aluminum vanadate (F-43m), ε_biax = -1% in the (001) plane | DFT-LDA | energy relative to the unstrained cell: 0.907 meV/atom | mean in-plane stress, positive in tension: -0.705 GPa
Cs2RbNbSe3Te (Cm) | vdW-DF3-opt2 | volume: 38.9 Å³ per atom
TiNbRu3Ag intermetallic (Amm2) | HSE | computed band gap: 0.00 eV
TaCrSiC3 (P3m1), lattice fixed to that of TaMoSiC3 | PET-OMat-S (machine-learned potential) | lowest optical phonon at the zone centre (negative if imaginary): 82.30 cm⁻¹
Li7TaO6 (R3), +2.4% uniaxial strain along [0001], other dimensions held | r²SCAN | energy relative to the unstrained cell: 3.053 meV/atom | uniaxial stress, positive in tension: 4.345 GPa
sodium indium phosphide (Na3InP2) (Ibam), -3% (001) biaxial strain, out-of-plane dimension fixed | HSE | computed band gap: 1.69 eV [measured: unstrained Na3InP2 (P21/c): band gap = 1.37 eV (powder, UV-Vis reflectance)]
Zn6S2TeSe3 (P1), -1.5% uniaxial strain along [001] | GGA-PBEsol | computed band gap: 1.32 eV
hexagonal cadmium selenide, -1% [1-100] uniaxial strain | r²SCAN | lattice constant a: 4.316 Å | lattice constant c: 7.100 Å | density: 5.508 g/cm³ | mean distance to the nearest neighbour: 2.652 Å | shortest distance from Cd to its first shell of neighbours: 2.652 Å | longest distance from Cd to its first shell of neighbours: 2.661 Å [measured: unstrained CdSe (P63mc): density = 5.66 g/cm³; unstrained CdSe (wurtzite, P63mc): a = 4.3, c = 7.007 Å]
GeSiC2 (P-4m2), ε_biax = +2% in the (001) plane | HSE | computed smallest direct gap: 2.569 eV
CaMgLaAg intermetallic (P4mm) | GGA-PBEsol | density of states within about 0.2 eV of the Fermi level: 0.832 states/eV per atom | Drude plasma energy (mean over directions): 3.499 eV | Drude plasma energy (in the basal plane): 3.963 eV | Drude plasma energy (along c): 2.306 eV | resistivity times mean free path, ρλ (mean over directions): 16.66 10⁻¹⁶ Ω m² | resistivity times mean free path, ρλ (in the basal plane): 12.84 10⁻¹⁶ Ω m²
Ga4PAs2Sb (Amm2) | GGA-PBEsol | bulk modulus: 66 GPa
LiMgZrAu intermetallic (F-43m) | PBEsol+SOC | computed band gap: 0.20 eV
carbon (Fd-3m), -1.5% [110] uniaxial strain | r²SCAN (remark: without LO-TO splitting) | highest zone-center phonon frequency: 1362 cm⁻¹ [measured: unstrained C (diamond, Fd-3m): highest zone-centre phonon = 1332 cm⁻¹ (single crystal, Raman)]
ReMoS4 (Amm2) | rVV10 | volume: 18.6 Å³ per atom
copper indium gallium sulfide (Cu2InGaS4) (I-4) | HSE | density: 4.513 g/cm³ | mean distance to the nearest neighbour: 2.330 Å | lattice constant a: 5.456 Å | lattice constant c: 10.87 Å | mean distance from Ga to its 4 nearest neighbours: 2.298 Å | mean distance from In to its 4 nearest neighbours: 2.471 Å
Ba2SSe (R-3m), -1.6% [0001] uniaxial strain | HSE | volume: 34.4 Å³ per atom
MgYScCo2 intermetallic (I-4m2) | HISS | computed band gap: 0.00 eV
calcium magnesium silicide (P63mc) | GGA-PBEsol (remark: without LO-TO splitting) | highest zone-center phonon frequency: 321 cm⁻¹
zinc-blende magnesium telluride | QSGW | computed band gap: 4.34 eV [measured: band gap = 3.6 eV]
Hf2TaIn intermetallic (P4/mmm) | GGA-PBEsol | resistivity times mean free path, ρλ (mean over directions): 10.89 10⁻¹⁶ Ω m² | resistivity times mean free path, ρλ (in the basal plane): 8.935 10⁻¹⁶ Ω m² | resistivity times mean free path, ρλ (along c): 19.37 10⁻¹⁶ Ω m² | Poisson's ratio (Hill average): 0.324
TiWGeSi3 (C2) | MS0 | volume: 14.1 Å³ per atom
Hf4PtZn intermetallic (Cmmm) | HSE | volume: 19.7 Å³ per atom
yttrium scandium gallium nitride (YSc2GaN4) (Pmm2) | HSE | density: 4.386 g/cm³ | mean distance to the nearest neighbour: 2.058 Å | lattice constant a: 3.452 Å | lattice constant b: 7.052 Å | lattice constant c: 4.737 Å | mean distance from the Sc site to its 4 nearest neighbours: 2.102 Å
Ca3Ag2Ga intermetallic (P4/mmm) | MACE-MPA-0 (machine-learned potential) | elastic constant C44: 24.17 GPa | Poisson's ratio (Hill average): 0.243 | longitudinal speed of sound in a polycrystal: 3.725 km/s | transverse speed of sound in a polycrystal: 2.172 km/s | elastic Debye temperature: 243.8 K